Computed values

Y3Sc2InN6 (P3m1) by DFT-PBE => lattice constant a 3.370 angstrom, unit-cell parameter c 16.32 angstrom, ρ_calc 5.748 g/cm^3, mean nearest-neighbor separation 2.356 angstrom, shortest center-to-vertex distance in the Y coordination polyhedron 2.387 angstrom, d_max from Y to its first coordination shell 2.429 angstrom
FePdCo2 (P2_1/m), biaxially strained by -0.75% in the (001) plane by DFT-PBEsol => lattice constant a 5.120 angstrom, b 2.574 angstrom, unit-cell parameter c 7.570 angstrom, ρ_calc 9.886 g/cm^3, mean nearest-neighbor separation 2.465 angstrom, shortest center-to-vertex distance in the Fe coordination polyhedron 2.446 angstrom
Ge2Sb2Se5 (Cm) by DFT-r2SCAN => calculated Eg^dir 0.283 eV
WMo2NbS8 (P-6m2) by PBE+D3(BJ) => volume per atom 17.6 Å^3/atom
Cd4YPO4 (P4/mmm), biaxially strained by +1.6% in the (001) plane by rev-vdW-DF2 (remark: doubtful: it includes the strain energy of another functional's geometry) => energy difference ΔE with respect to the unstrained lattice 8.574 meV atom⁻¹
WMo2N3 (P63/mmc) by SevenNet-0 (machine-learned potential) (remark: without LO-TO splitting) => highest optical phonon frequency at Γ 719 cm-1
4H-SiC (P6_3mc), under biaxial strain of +4.5% in the (0001) plane, other dimensions fixed by DFT-PBE => softest optical mode frequency at q = 0 (negative if unstable) 189.1 cm-1, direction-averaged optical dielectric constant 7.425; vs measured: unstrained SiC (4H, P63mc): electronic permittivity = 6.56 (in the basal plane)
In2GaAlN4 (P3m1) by GLLB-SC => electron band mass 0.14 mₑ
MoVS5 (I4mm), 4 GPa by DFT-PBE => N(E) within ~0.2 eV of EF 0.625 states/eV per atom
Zr2CN (P4/mmm), -1.5% strain applied along the [001] axis by DFT (LDA) => N(E) within ~0.2 eV of EF 0.244 states/eV per atom, average Fermi velocity 8.061 10⁵ m/s, energy difference ΔE with respect to the unstrained lattice 4.710 meV atom⁻¹, uniaxial tensile stress (negative in compression) -8.572 GPa
α-MnS (Fm-3m), at 6 GPa by SevenNet-l3i5 (machine-learned potential) (remark: not the ground state; without LO-TO splitting) => highest optical phonon frequency at Γ 249 cm-1; vs measured: MnS (rock salt, Fm-3m) at ambient pressure: highest zone-centre phonon = 185 cm⁻¹ (infrared reflectance)
Al4P2AsSb (Pm) by DFT-r2SCAN => aggregate compressional wave velocity VP 6.379 km s⁻¹, isotropic aggregate VS 3.655 km s⁻¹, θD from the mean sound velocity 423.9 K
BaK2GeO4 (I-4) by WC => calculated Eg^dir 3.025 eV
Al3NiCu (P3m1) by DFT-PBE => volume per atom 14.4 Å^3/atom
ZrRbCsCl6 (F-43m) by DFT-PBE => heat of formation -2.03 eV/atom
SnNiAg2 (P4/nmm), under biaxial strain of +3% in the (110) plane, other dimensions fixed by DFT-PBEsol (remark: doubtful) => energy difference ΔE with respect to the unstrained lattice 20.67 meV atom⁻¹
CuAu-type In0.5Ga0.5As by PBE+D4 => volume per atom 25.8 Å^3/atom
AlAgSTe (R3m) by DFT-PBEsol => ρ_calc 6.043 g/cm^3, mean nearest-neighbor separation 2.638 angstrom, lattice constant a 3.748 angstrom, unit-cell parameter c 19.95 angstrom, Al-site bond length averaged over the 6 nearest neighbours 2.637 angstrom
Nb2TiCN2 (I4mm) by DFT-PBE => lattice constant a 3.111 angstrom, unit-cell parameter c 13.16 angstrom, ρ_calc 7.136 g/cm^3, mean nearest-neighbor separation 2.154 angstrom, shortest center-to-vertex distance in the C coordination polyhedron 2.073 angstrom, d_max from C to its first coordination shell 2.200 angstrom
Cr2YRbO6 (P4/mmm), ferromagnetic configuration by DFT-PBE => volume per atom 11.3 Å^3/atom
ordered Ga0.5Al0.5N (P3m1) by DFT-PBE => lattice constant a 3.172 angstrom, unit-cell parameter c 15.42 angstrom, ρ_calc 4.624 g/cm^3, mean nearest-neighbor separation 1.924 angstrom, shortest center-to-vertex distance in the N coordination polyhedron 1.908 angstrom, d_max from N to its first coordination shell 1.986 angstrom
Ti2Ni (Fd-3m) by DFT-PBE => calculated Eg 0.00 eV
ordered In0.5Al0.5Sb (P3m1), biaxially strained by -1% in the (0001) plane by DFT-PBEsol => softest optical mode frequency at q = 0 (negative if unstable) 35.20 cm-1
NiCoRuCu (F-43m) by vdW-DF-cx (remark: doubtful: it includes the strain energy of another functional's geometry) => heat of formation 0.30 eV/atom
Cd2SeTe (P-4m2) by DFT-r2SCAN => volume per atom 32.0 Å^3/atom
Al2GaInSc2N6 (C2), C2 chemical order, 57% hetero-pairs by DFT-PBE (remark: doubtful: it includes the strain energy of another functional's geometry) => total energy with respect to the C2 configuration with 71% unlike-atom pairs -7.597 meV atom⁻¹
Al2YLaO6 (I-42m), uniaxial [100] strain of -3.6%, laterally clamped by DFT (LDA) => reciprocal of the direction-averaged inverse hole effective mass 0.959 mₑ
ordered Sn0.5Ge0.4Si0.1 (R3m) by GFN1-xTB (tight binding) => softest optical mode frequency at q = 0 (negative if unstable) 21.86 cm-1
Nb3Co2K3O12 (P-62m) by PBE+U => heat of formation -2.38 eV/atom
Li2LuInI6 (Fm-3m) by PET-OMat-S (machine-learned potential) => softest optical mode frequency at q = 0 (negative if unstable) -143.6 cm-1
TiSiC2 (P6_3mc), -3% strain applied along the [1-100] axis by DFT-PBE => softest optical mode frequency at q = 0 (negative if unstable) 88.37 cm-1
AlVO3 (R-3), biaxially strained by -3% in the (0001) plane by DFT-PBEsol => N(E) within ~0.2 eV of EF 0.358 states/eV per atom, spin polarization P close to the Fermi level -87.61 %, largest on-site spin moment 0.703 Bohr magnetons, energy difference ΔE with respect to the unstrained lattice 15.20 meV atom⁻¹, mean in-plane stress σ∥ (positive = tensile) -6.535 GPa